Computed values

With QSGW, we obtain for chalcopyrite CdGeP2 (I-42d) (on the r2SCAN structure) a calculated lowest direct bandgap of 1.83 eV. In the lab, CdGeP2 (I-42d) shows a band gap of 1.7 eV (single crystal, absorption edge and electroreflectance).

Calculations on SbTeI (C2/m) (on the r2SCAN+rVV10 structure) with HLE17 yield a calculated lowest direct bandgap of 1.42 eV.

With DFT (r2SCAN), we obtain for orthorhombic strontium pyroniobate (Sr2Nb2O7) (Cmc21) an ε_inf of 4.36.

With r2SCAN+D4, we obtain for cubic cadmium oxide (CdO) (Fm-3m) a volume per atom of 12.9 A^3/atom. As measured, CdO (Fm-3m) has a volume of 12.94 Å³/atom (diffraction).

With revPBE+D3, we obtain for germanium-I a bulk modulus K of 65 GPa. In the lab, Ge (Fd-3m) shows a bulk modulus of 75 GPa (diamond, 300 K).

With optB88-vdW, we obtain for 2H-tungsten diselenide a calculated electronic band gap of 0.99 eV. In experiments on it, the band gap is 1.2 eV (2H).

With r2SCAN+D3, we obtain for cubic Bi12 O20 Ti1 (I23) an aggregate shear modulus of 35.1 GPa, an orientation-averaged Young's modulus of 89.3 GPa, an isotropic Poisson's ratio of 0.273, an elastic modulus C11 of 136 GPa, an elastic modulus C12 of 30.5 GPa and an elastic modulus C13 of 30.5 GPa. Experiment gives it a C11 of 125 GPa (295 K) and a C12 of 26 GPa (295 K, piezoelectric resonance).

Calculations on alpha-arsenic tritelluride (C2/m) with r2SCAN0 yield a calculated electronic band gap of 1.17 eV. In experiments on it, the band gap is 1.0 eV (monoclinic, 0 K).

With evGW0, we obtain for orthorhombic barium orthosilicate (using the r²SCAN-relaxed structure) a calculated lowest direct bandgap of 7.78 eV.

Calculations on monoclinic zinc diarsenide with DFT (r2SCAN) yield a volume per atom of 23.2 A^3/atom. In the lab, ZnAs2 (P21/c) shows a volume of 23.29 Å³/atom (diffraction).

Calculations on rhombohedral cesium germanium triiodide (CsGeI3) (R3m) with r2SCAN0 yield a formation energy of -0.96 eV/atom.

Calculations on hexagonal uranium diboride (UB2) (P6/mmm) with RPBE yield a spin magnetic moment μS on the uranium atom of 0.00 Bohr magnetons.

Calculations on rock salt ytterbium arsenide with rVV10 yield a bulk modulus K of 60 GPa. Measurements on it find a bulk modulus of 85 GPa (295 K, synchrotron powder X-ray diffraction under pressure).

Calculations on tetragonal lithium gadolinium fluoride (LiGdF4) (I41/a) with rev-vdW-DF2 yield a volume per atom of 12.6 A^3/atom.

With HSE06+D3, we obtain for cubic europium(II,III) sulfide (Eu3S4) (I-43d) a lattice parameter a of 8.412 Å. Experiment gives it a = 8.537 Å (Th3P4 type).

Calculations on delta-yttrium dihydride (Fm-3m) (using the r²SCAN-relaxed structure) with RPA yield a formation energy of -0.76 eV/atom. In the lab, YH2 (Fm-3m) shows a formation enthalpy of -226 kJ/mol, or -0.781 eV/atom (from hydrogen-saturated metal and H2 gas, van't Hoff plot).

Calculations on orthorhombic Bi1 Mn2 O5 (Pbam) with revPBE yield a lattice parameter a of 7.704 Å, a cell length b of 8.651 Å and a cell parameter along the c axis of 5.811 Å. Experimentally, Bi1 Mn2 O5 (Pbam) has a = 7.53, b = 8.528, c = 5.754 Å (orthorhombic Pbam, phase P1 (magnetic ground state), 10 K, synchrotron powder XRD, on the paper's own axes).

With BEEF-vdW, with its ensemble's spread, we obtain for cubic zinc selenide a formation energy of -0.72 eV/atom. In experiments on it, the formation enthalpy is -163.2 kJ/mol (zincblende, 300 K).

With G0W0 and the Wannier-Mott model, for the lowest exciton, which may be dark or indirect, we obtain for orthorhombic Ga2 S5 Sn2 (Pna21) (using the r²SCAN-relaxed structure) (remark: with the binding by the Wannier–Mott model) a calculated optical bandgap of 2.58 eV. Experiment gives Ga2 S5 Sn2 (orthorhombic) a band gap of 2.14 eV.

With HSE06+D3, we obtain for tetragonal trinickel phosphide a lattice parameter a of 8.841 Å and a cell parameter along the c axis of 4.232 Å. Experimentally, it has a = 8.954, c = 4.386 Å (tI32).

With PBE+D3, we obtain for orthorhombic europium manganite (EuMnO3) (Pnma) a net magnetic moment μ of 0.62 μB/atom.

Calculations on orthorhombic lanthanum indate (using the r²SCAN-relaxed structure) with r2SCANh yield a calculated lowest direct bandgap of 4.27 eV.

Calculations on 2-manganese tetraphosphide with r2SCANh yield a net magnetic moment μ of 0.00 μB/atom.

With SCAN, we obtain for B2 ScPt a formation energy of -1.47 eV/atom. Measurements on it find a formation enthalpy of -209.6 kJ/mol, or -1.086 eV/atom.